Simulation summary

TiHf<sub>2</sub>O<sub>6</sub> in C2/c by r²SCAN → V/N 11.0 Å³ per atom
Ga<sub>2</sub>Ta<sub>2</sub>C (10-12) surface in P6<sub>3</sub>/mmc by r²SCAN → specific surface energy 1.97 J/m2
Li2NbO3 in Immm by r2SCAN+rVV10 → bulk modulus 153 GPa
CaAu2O2 in I41/amd by r2SCAN+rVV10 → theoretical density 9.68 g/cm³, energy above the convex hull of competing phases 289 meV atom⁻¹, E<sub>coh</sub> 4.29 eV/atom
In2Al5N4 in P3m1, (0001) surface by r²SCAN → specific surface energy 0.23 J/m2
VAlAc<sub>2</sub>O<sub>6</sub> in I4/mmm by HSE → calculated lowest direct bandgap 2.65 eV, theoretical density 8.76 g/cm³, energy above the convex hull of competing phases 6 meV atom⁻¹
Na<sub>3</sub>BO<sub>3</sub> (010) surface in P2<sub>1</sub>/c by r²SCAN → specific surface energy 0.59 J/m2
perovskite CrInO<sub>3</sub> (001) surface by r2SCAN+U → specific surface energy 1.74 J/m2
Al<sub>7</sub>Os<sub>5</sub>W in I4mm by r²SCAN → bulk modulus 231 GPa
GaSe in P-6m2 by r2SCAN+rVV10 → V/N 24.6 Å³ per atom [expt.: volume 24.14 Å³/atom (diffraction)]
HfH<sub>2</sub>TeO<sub>6</sub> in P1 by r2SCAN+D4 → bulk modulus 77 GPa
Ca<sub>10</sub>CO<sub>27</sub>P<sub>6</sub> in P1 by r²SCAN → ΔE<sub>f</sub> -3.07 eV/atom